GGA-PBEsol run on Ir2TaYSb2 (Pmn21), (110) surface plane, 12.0 Å thick layer finished: surface energy per unit area = 1.93 J/m2
LDA run on In2Ag2Au7 (C2/m), neutral gold monovacancy (VAu) (11-fold site), supercell of 33 atoms finished: DOS near EF (about ±0.4 eV) = 0.310 states/eV per atom
N12 run on CuPt5Mg4 (P4/mmm), (110) surface plane, 8.3 Å thick layer finished: E_vac − EF = 3.96 eV
r²SCAN+SOC run on MoPt5 (P-62m), (10-10) surface, 16.6 Å film (remark: doubtful: it includes the strain energy of another functional's geometry) finished: surface energy per unit area = 2.08 J/m2
PET-OMat-S (machine-learned potential) run on Pt2Sr2Sb3As (Amm2) finished: Debye temperature derived from elastic moduli = 176.5 K
LDA run on Cr4CuZnSe8 (F-43m) finished: DOS near EF (about ±0.4 eV) = 0.336 states/eV per atom, spin polarization near the Fermi level = 58.24 %, largest local spin magnetic moment μ_spin = 2.747 μB, excess enthalpy over a mechanical mixture of Fd-3m CuCr2Se4 and Fd-3m ZnCr2Se4 = 4.231 meV/atom; vs measured: Cu0.5Zn0.5Cr2Se4 (alloy, Fd-3m): ordered moment 2.49 μB (for Cr, low-temperature neutron diffraction)
rVV10 run on SnTiHfS6 (R3), free-standing 2D crystal, 2L (remark: doubtful: the cells may differ in a second way, such as a distortion that only some of them made, so their differences needn't come from the stated change) finished: calculated VBM–CBM gap = 0.53 eV
SevenNet-l3i5 (machine-learned potential) run on KPtF6 (R-3m) finished: elastic modulus C44 = 6.63 GPa, Poisson's ratio (Voigt–Reuss–Hill average) = 0.311, polycrystalline longitudinal sound velocity = 2.456 km/s, S-wave velocity of the polycrystalline material = 1.286 km/s, Debye temperature derived from elastic moduli = 171.0 K